Computed values

HfZrTiN₃ (Imm2, No. 44)
functional: PET-OMat-S (machine-learned potential)
remark: without LO-TO splitting
highest zone-center phonon: 554 cm⁻¹

InGaNAs (P3m1, No. 156)
functional: GGA-PBEsol
remark: without LO-TO splitting
highest zone-center phonon: 538 cm⁻¹

Ni2Ag3 (C2/m)
functional: EAM (force field)
remark: without LO-TO splitting
highest zone-center phonon: 228 cm⁻¹

PrCoMnSi₂ (I-4m2, No. 119)
functional: PET-OMat-S (machine-learned potential)
remark: without LO-TO splitting
highest zone-center phonon: 406 cm⁻¹

HfTiS4 (Pc)
functional: PET-OMAD-S (machine-learned potential)
remark: without LO-TO splitting
highest zone-center phonon: 398 cm⁻¹

In2SSe2 (Cm)
functional: PET-OMAD-S+D3(BJ) (machine-learned potential)
remark: without LO-TO splitting
highest zone-center phonon: 297 cm⁻¹

InGaAl2Sb4 (R3m)
functional: GGA-PBEsol
remark: without LO-TO splitting
highest zone-center phonon: 319 cm⁻¹

In₂TeSe (R3m, No. 160)
functional: PBE+D3(BJ)
remark: without LO-TO splitting
highest zone-center phonon: 209 cm⁻¹

TiSnSe₄ (P2/m, No. 10)
functional: DFT-LDA
remark: without LO-TO splitting
highest zone-center phonon: 276 cm⁻¹

Cu2InAlO4 (P-3m1)
functional: MACE-MPA-0 (machine-learned potential)
remark: without LO-TO splitting
highest zone-center phonon: 710 cm⁻¹

CoAg (P-6m2)
functional: GGA-PBE
remark: without LO-TO splitting
highest zone-center phonon: 210 cm⁻¹

NiTiCl₆ (R3, No. 146)
functional: MACE-MPA-0+D3(BJ) (machine-learned potential)
remark: without LO-TO splitting
highest zone-center phonon: 317 cm⁻¹

In2GaAl2Sb5 (R3m)
functional: GGA-PBE
remark: without LO-TO splitting
highest zone-center phonon: 306 cm⁻¹

PdNiSi₂ (P2₁/m, No. 11)
functional: PET-OMat-S (machine-learned potential)
remark: without LO-TO splitting
highest zone-center phonon: 374 cm⁻¹

GdEuO2 (R3m)
functional: GGA-PBE
remark: without LO-TO splitting
highest zone-center phonon: 346 cm⁻¹

GaAl₄As₅ (Imm2, No. 44)
functional: MACE-MPA-0 (machine-learned potential)
remark: without LO-TO splitting
highest zone-center phonon: 338 cm⁻¹

zinc germanium dinitride (R3m, No. 160)
functional: GGA-PBE
remark: without LO-TO splitting
highest zone-center phonon: 759 cm⁻¹
measured: ZnGeN2 (Pna21): highest zone-centre phonon = 785.9 cm⁻¹ (single crystal, polarized micro-Raman)

MnCoAlSi (F-43m, No. 216)
functional: GGA-PBE
remark: without LO-TO splitting
highest zone-center phonon: 369 cm⁻¹

In₂Ga₂AlAs₅ (R3m, No. 160)
functional: GGA-PBEsol
remark: without LO-TO splitting
highest zone-center phonon: 360 cm⁻¹

HgZnSSe (R3m, No. 160)
functional: GGA-PBEsol
remark: without LO-TO splitting
highest zone-center phonon: 297 cm⁻¹

Al₂PAs (R3m, No. 160)
functional: PET-OMat-S (machine-learned potential)
remark: without LO-TO splitting
highest zone-center phonon: 408 cm⁻¹

In₄GaSb₅ (I-4m2, No. 119)
functional: MACE-MPA-0 (machine-learned potential)
remark: without LO-TO splitting
highest zone-center phonon: 186 cm⁻¹

titanium orthosilicate (Cmmm, No. 65)
functional: SevenNet-l3i5 (machine-learned potential)
remark: without LO-TO splitting
highest zone-center phonon: 794 cm⁻¹

In3GaTe2Se2 (Cm)
functional: PET-OMat-S+D3(BJ) (machine-learned potential)
remark: without LO-TO splitting
highest zone-center phonon: 237 cm⁻¹

CaEu (P-6m2, No. 187)
functional: GGA-PBE
remark: without LO-TO splitting
highest zone-center phonon: 123 cm⁻¹

AuCuSn2 (P-3m1)
functional: PET-OMat-S (machine-learned potential)
remark: without LO-TO splitting
highest zone-center phonon: 201 cm⁻¹

Mg₂CdHgTe₄ (Cm, No. 8)
functional: PET-OMat-S (machine-learned potential)
remark: without LO-TO splitting
highest zone-center phonon: 247 cm⁻¹

SbNbN2Cl2 (R3m)
functional: SevenNet-0+D3(BJ) (machine-learned potential)
remark: without LO-TO splitting
highest zone-center phonon: 542 cm⁻¹

zirconium orthogermanate (Cmmm, No. 65)
functional: rigid-ion Morse (force field)
remark: without LO-TO splitting
highest zone-center phonon: 956 cm⁻¹
measured: ZrGeO4 (I41/a): highest zone-centre phonon = 802 cm⁻¹ (powder, Raman spectroscopy)

MgGeN2 (P3m1)
functional: GGA-PBE
remark: without LO-TO splitting
highest zone-center phonon: 794 cm⁻¹

Cu₂WS₂Se₂ (P2, No. 3)
functional: PET-OMat-S+D3(BJ) (machine-learned potential)
remark: without LO-TO splitting
highest zone-center phonon: 440 cm⁻¹

Au3CuSn4 (C2/m)
functional: SevenNet-0 (machine-learned potential)
remark: without LO-TO splitting
highest zone-center phonon: 146 cm⁻¹